DFT results

1. TaNbAsP [Imm2]: PET-OMAD-S (machine-learned potential) average volume per atom 16.3 Å³ per atom
2. ordered MoS₁.₅Se₀.₅ [Pmn2₁], sheet, 2-layer slab: HSE06@PBE (remark: doubtful) electron affinity (EA) 4.24 eV
3. HfPtGe2 [Pmn21], (100) surface, 3.8 Å film: PBEsol valence band maximum below the vacuum level 4.22 eV
4. YLuZn17 [R3m]: AM05 average volume per atom 14.5 Å³ per atom
5. In₂GaSe₃ [P1], sheet, 1L nanosheet: LDA valence band maximum below the vacuum level 6.10 eV
6. MoP₂ [Cmc2₁]: PBEsol average volume per atom 14.4 Å³ per atom
7. zinc-blende ZnS(110) [F-43m], 3.8 Å slab: PBE valence band maximum below the vacuum level 6.13 eV; vs experiment: ionisation energy = 7.5 eV ((110) face, photoemission)
8. Na3Ag2F5 [Immm]: SevenNet-0 (machine-learned potential) average volume per atom 14.4 Å³ per atom
9. HfNi₄As₂ [P4₂/mnm], neutral Hf_Ni center, 28-atom supercell, elemental reference states: PBEsol ΔEf 0.40 eV
10. Zr₃TeS₂ [R32]: LDA (remark: doubtful: it includes the strain energy of another functional's geometry) mixing energy relative to ZrTe and ZrS in the P-6m2 structure 137.3 meV per atom
11. ordered Ge₁.₅Si₁.₅N₄ [C2], neutral V_N center (site 4 of 4), 28-atom supercell, elemental reference states: PET-OMat-S (machine-learned potential) ΔEf 3.65 eV
12. CuGaI2Br2 [C2/m]: vdW-DF-cx (remark: doubtful: the cell and its end members may not have kept one structure) mixing energy relative to CuGaBr₄ and CuGaI₄ in the C2/m structure 6.913 meV per atom
13. BP [I-4m2], Si substituting for P, under +1.6% of biaxial strain in the (001) plane, 1 in 16: PBE cell length a 3.266 Å, c lattice constant 4.519 Å, average of the 4 shortest interatomic distances from the doping site 2.037 Å, atomic volume change ΔΩ/Ω0 -0.006 %
14. rutile TiO₂(100) [P4₂/mnm], 11.5 Å slab: LDA surface energy 1.20 J m-2; vs experiment: TiO2 (rutile, P42/mnm): mean surface energy = 2.2 J/m² (calorimetry)
15. NbWS₄ [P-6m2], neutral Nb_W center, 24-atom host supercell: PBE+D3(BJ) (remark: doubtful) electronic DOS in a window of about ±0.4 eV centered on the Fermi energy 0.476 states/eV per atom
16. ordered Hf₀.₅Zr₀.₅N(11-20) [P-6m2], 7.8 Å slab: PET-OMAD-S (machine-learned potential) surface energy 2.53 J m-2
17. BaSrTiSnO₆ [Pmm2], neutral Tiᵢ center, 30-atom host supercell: LDA largest atomic shift in the host crystal 0.860 Å
18. Ni₇Sn₄ [P-6m2], neutral V_Ni center (site 2 of 4), 33-atom host supercell: r2SCAN electronic DOS in a window of about ±0.4 eV centered on the Fermi energy 0.583 states/eV per atom
19. geikielite (MgTiO3) [R-3], (0001) surface, 9.2 Å film: PBEsol valence band maximum below the vacuum level 5.98 eV
20. willemite-II Si₃N₄ [I-43d], neutral V_N center, 28-atom host supercell: HSEsol theoretical width of the largest electronic gap close to EF 2.414 eV, theoretical HOMO-LUMO gap 0.000 eV, net magnetic moment of the simulation cell (spin only) 1 Bohr magnetons, maximum site-projected spin moment 0.096 Bohr magnetons; vs experiment: undoped Si3N4 (amorphous): band gap = 5.0 eV (298 K)
21. rucklidgeite (PbBi₂Te₄), sheet, 2-layer slab: BLYP electron affinity (EA) 4.12 eV
22. SiTiN₂(11-20) [R-3m], 6.9 Å slab: PBE electronic DOS in a window of about ±0.2 eV centered on the Fermi energy 0.388 states/eV per atom
23. rock-salt AgCl(001), 5.4 Å slab: PBE0@PBE theoretical minimum vertical band gap 4.576 eV; vs experiment: bulk AgCl (Fm-3m): smallest direct gap = 5.15 eV (single crystal, direct transition at zone centre)
24. NiAg(10-10) [R-3m], 6.2 Å slab: PBEsol surface energy 1.40 J m-2
25. demicheleite-(I) (BiSI) [Pnma]: BLYP theoretical minimum vertical band gap 1.795 eV; vs experiment: smallest direct gap = 1.63 eV (room-temperature photoluminescence peak)
26. W2CoB2 [Immm], (100) surface, 7.9 Å film: LDA electronic DOS in a window of about ±0.2 eV centered on the Fermi energy 0.637 states/eV per atom
27. MnFeNi₂(100) [I-4m2], 7.0 Å slab: MEAM (force field) (remark: not the ground state) surface energy 2.03 J m-2
28. SnGe₂ [P3m1], neutral Fᵢ center, 24-atom simulation cell, Ge-rich chemical potentials: r2SCAN ΔEf -2.05 eV
29. cubic LuH₂, neutral V_H center, 24-atom host supercell: r2SCAN electronic DOS in a window of about ±0.4 eV centered on the Fermi energy 0.220 states/eV per atom
30. NiBr₂ [R-3m], sheet, 3-layer slab: PBE+D3(BJ) cleaving energy 0.27 J m-2
31. Cs₂YAgF₆(110) [Fm-3m], 13.3 Å slab: HSE06+D3(BJ) theoretical minimum vertical band gap 4.567 eV
32. La₂FeAlO₆ [R-3]: PBEsol cell length a 5.365 Å, c lattice constant 13.00 Å